TiRh3 [Pm-3m] was studied in SCAN, where its volume equals 13.7 Å³/atom. Measurements on TiRh3 (Pm-3m) find a volume of 13.96 Å³/atom (diffraction).
SrZn₅ [P6/mmm] was studied in LDA, where its volume equals 16.9 Å³/atom. Measurements on SrZn5 (Pnma) find a volume of 19.59 Å³/atom (diffraction).
potassium iodide (KI) [Fm3̄m] (at 3 GPa) was studied in PBE, where its volume equals 38.4 Å³/atom. When KI (Fm-3m) at ambient pressure is measured, the volume is 44.09 Å³/atom (diffraction).
Within PBE, fcc copper (at 6 GPa) is found to have a volume of 11.5 Å³/atom. Experiment gives Cu (Fm-3m) at ambient pressure a volume of 11.60 Å³/atom (diffraction).
Within r²SCAN, TaNb2C3 [P-3m1] is found to have a volume of 11.2 Å³/atom.
Within PET-OMAD-S (machine-learned potential), thortveitite (scandium disilicate) [C2/m] is found to have a volume of 11.5 Å³/atom. Experimentally, Sc2Si2O7 (C2/m) has a volume of 11.47 Å³/atom (diffraction).
wurtzite cadmium sulfide [P6₃mc] was studied in LDA, where its volume equals 23.8 Å³/atom. Measurements on CdS (P63mc) find a volume of 25.12 Å³/atom (diffraction).
Within PBEsol, hafnium nickel tin half-Heusler (+1.2% biaxial strain in the (001) plane) is found to have a volume of 18.6 Å³/atom. As measured, unstrained HfNiSn (F-43m) has a volume of 18.76 Å³/atom (diffraction).
B2 ruthenium aluminide [Pm3̄m] was studied in r²SCAN, where its volume equals 13.3 Å³/atom. Experimentally, it has a volume of 13.39 Å³/atom (diffraction).
tetragonal CsAuBr3 perovskite [I4/mmm] was studied in revPBE+D3(BJ), where its volume equals 34.8 Å³/atom.
hexagonal close-packed lutetium was studied in rev-vdW-DF2, where its volume equals 27.6 Å³/atom. Experiment gives it a volume of 29.69 Å³/atom (diffraction).
AlBP₂ [P4̄m2] (-1.5% biaxial strain in the (110) plane) was studied in PBEsol, where its volume equals 15.4 Å³/atom.